DFT results

With rev-vdW-DF2, we obtain for CsCl-type RuGa a μ_spin(Ru) of 0.00 μ_B. With r²SCAN0, we obtain for 9R-BaRuO3 in R-3m a μ_spin(Ru) of 1.13 μ_B. Calculations on layered perovskite Sr2RuO4 in I4/mmm with AM05 yield a μ_spin(Ru) of 0.16 μ_B. Calculations on rutile RuO2 with vdW-DF2 yield a μ_spin(Ru) of 0.00 μ_B. With SCAN, we obtain for orthorhombic Ba4Ru3O10 in Cmce a μ_spin(Ru) of 1.08 μ_B. Measurements on Ba4Ru3O10 (Cmce) find an ordered moment of 1 μB (for Ru, neutron powder diffraction).